Computed values

GW (G0W0 from r²SCAN) run on orthorhombic LiTaS3 in Pnma, +3% biaxial strain parallel to (010) finished: computed smallest direct gap = 2.026 eV
rev-vdW-DF2 run on monoclinic zirconium(IV) molybdate in C2/m finished: volume = 15.1 Å³ per atom [expt.: ZrMo2O8 (C2/c): volume 13.00 Å³/atom (diffraction)]
PET-OMat-S (machine-learned potential) run on monoclinic Tl2BaCd2Se4 in C2/m finished: volume = 33.6 Å³ per atom
DFT-PBEsol run on orthorhombic B6NP5 in Pmm2, under biaxial strain of +3% in the (001) plane, other dimensions fixed finished: hole mass (harmonic mean over directions) = 0.297 m_e, median energy of the optical transitions = 5.893 eV, energy relative to the unstrained cell = 25.10 meV/atom, mean in-plane stress, positive in tension = 12.11 GPa
GLLB-SC run on trigonal BaPb2Te3 in P-3m1, -1% biaxial strain parallel to (0001) finished: hole mass (harmonic mean over directions) = 0.333 m_e
PET-OMat-S (machine-learned potential) run on half-Heusler NbIrGe (remark: without LO-TO splitting) finished: top optical phonon = 220 cm⁻¹
DFT-r2SCAN run on hexagonal magnesium monosulfide in P63mc, initial space group P63mc finished: volume = 22.7 Å³ per atom [expt.: MgS (Fm-3m): volume 17.61 Å³/atom (diffraction)]
DFT (LDA) run on monoclinic C6HF2N3O6 in C2 finished: computed band gap = 2.65 eV